DFT results

compound; space group; theory; result; experimental value
ordered Hf0.5Zr0.5Cu3; Pmm2; DFT (r2SCAN); "EFG Vzz (Hf) 11.3 ×10²¹ V/m²; Hf-site field-gradient asymmetry parameter 0.62; Hf quadrupolar coupling magnitude 922 MHz; maximum hafnium nuclear quadrupole resonance (NQR) frequency 190 MHz; EFG Vzz (Zr) 5.22 ×10²¹ V/m²; Zr-site field-gradient asymmetry parameter 0.64"; -
BaPt2Ga2; Fddd; DFT (r2SCAN); "absorption cross section per unit volume of a small sphere in water from 400 to 700 nm 21 μm²/μm³; absorption cross section per unit volume of a small sphere in water from 700 to 1350 nm 6.2 μm²/μm³"; -
ZrNbNiP; P2_1/m; DFT (r2SCAN); "average net Bader charge per Zr atom 1.49 e; average net Bader charge per Nb atom 1.03 e; average net Bader charge per Ni atom -1.02 e; average net Bader charge per P atom -1.49 e"; -
C6H6Li2O6; C2/m; r²SCAN+rVV10; electron band mass 4.60 m_0; -
Fe6CoPd; R-3m; DFT (r2SCAN); "real permittivity ε′ at 633 nm -4.0; ε″(633 nm) 21"; -
WMnB; Pnma; DFT (r2SCAN); "mean atoms-in-molecules (AIM) basin volume for W 13.4 Å^3; mean atoms-in-molecules (AIM) basin volume for Mn 9.3 Å^3; mean atoms-in-molecules (AIM) basin volume for B 9.2 Å^3"; -
Cs2InSn2Br7; I4/mmm; r²SCAN+rVV10 shifted to the HSE06 gap; "theoretical absorption threshold measured from the band-gap energy 0.00 eV; direct optical absorption onset E_onset at 10 μm⁻¹ 2.07 eV; α_direct at λ = 589 nm 11 per μm; theoretical maximum power conversion efficiency of a 0.5 μm thick solar cell from direct absorption 32.8 %"; -
Bi2O2S (bismuth oxysulfide); P-3m1; DFT (r2SCAN); "ab-plane hole mass 0.92 m_0; hole effective mass along c 1.7 m_0"; -
RbLiSnCl4; P2_1/m; r²SCAN+rVV10; electron band mass 2.20 m_0; -
C5H11CoNO7S; P2_1; r²SCAN+rVV10; atomic volume 8.9 Å^3/atom; volume = 9.44 Å³/atom (293 K, diffraction)
Na2LiY3Se6; C2/m; r²SCAN+rVV10 shifted to the HSE06 gap; "direct optical absorption onset E_onset at 1 μm⁻¹ 3.64 eV; theoretical absorption threshold measured from the band-gap energy 1.02 eV; direct optical absorption onset E_onset at 10 μm⁻¹ 3.69 eV; α_direct at λ = 589 nm 0.00 per μm; theoretical maximum power conversion efficiency of a 0.5 μm thick solar cell from direct absorption 0.6 %"; -
NaLiHgBr4; Imma; r²SCAN+rVV10 shifted to the HSE06 gap; "refractive index in the long-wavelength limit 1.93; high-frequency dielectric constant 3.72; 589 nm refractive index 2.02; birefringence in the long-wavelength limit 0.038; optical anisotropy Δn (589 nm) 0.051; Abbe value 12"; -
Ba5Re3O15(NO3); P6_3cm; DFT (r2SCAN); "N quadrupolar coupling magnitude 0.263 MHz; maximum nitrogen nuclear quadrupole resonance (NQR) frequency 0.197 MHz"; -
ScZr6N8; Fm-3m; DFT (r2SCAN); "second-order elastic constant C11 502 GPa; second-order elastic constant C12 108 GPa; second-order elastic constant C44 153 GPa"; -
MgRh7; Fm-3m; DFT (r2SCAN); Fermi-level DOS projected onto Rh 4d orbitals (per eV per Rh atom) 1.03; -
Ca5In3; P-62m; DFT (r2SCAN); "Drude plasma frequency 2.91 eV; square root of the mean-square Fermi velocity 6.25 ×10⁵ m/s; figure of merit ρ0λ 40.6 ×10⁻¹⁶ Ω m²; minimum plasma frequency 1.64 eV; Drude plasma energy (maximum over directions) 4.47 eV; resistivity scaling figure of merit ρλ for the best axis 18.6 ×10⁻¹⁶ Ω m²"; -
Cs4PtAs2; R-3m; hybrid DFT (HSE06); theoretical band gap Eg 0.94 eV; -
CaLa3Zn2; P4/mmm; DFT (r2SCAN); paramagnetic Curie–Weiss temperature 24 K; -
V5Mo4Ni; P4/mmm; DFT (r2SCAN); "modulus of elasticity in shear 67.2 GPa; Young's modulus of elasticity 183 GPa; Poisson's ratio 0.36; calculated density 8.33 g/cm³; bulk modulus −V(∂P/∂V) 225 GPa; elastic anisotropy index Aᵁ 0.97"; -
MnCo4Ga3; Pmmm; DFT (r2SCAN); "CIE L* 74; a* (CIELAB colour) 1; color parameter b* 0.00; CIELAB chroma 1"; -
C12H13NO4; P-1; r²SCAN+rVV10; energy separation between the two highest valence bands 0.00 eV; -
beta-LaSc3(BO3)4; R32; DFT (r2SCAN); "Sc quadrupolar coupling magnitude 25.4 MHz; maximum scandium nuclear quadrupole resonance (NQR) frequency 5.36 MHz"; -
Hf6PtBi; Pm-3; DFT (r2SCAN); "real permittivity ε′ at 633 nm -13; ε″(633 nm) 30"; -
K3BAs2; C2/c; r²SCAN+rVV10; "density of states effective mass for electrons 1.6 m_0; Nc at 300 K 5e+19 cm⁻³; ΔE to next CB 0.37 eV; effective mass (holes) 1.3 m_0; mdh* 1.4 m_0; VB effective density of states at 300 K 4.3e+19 cm⁻³"; -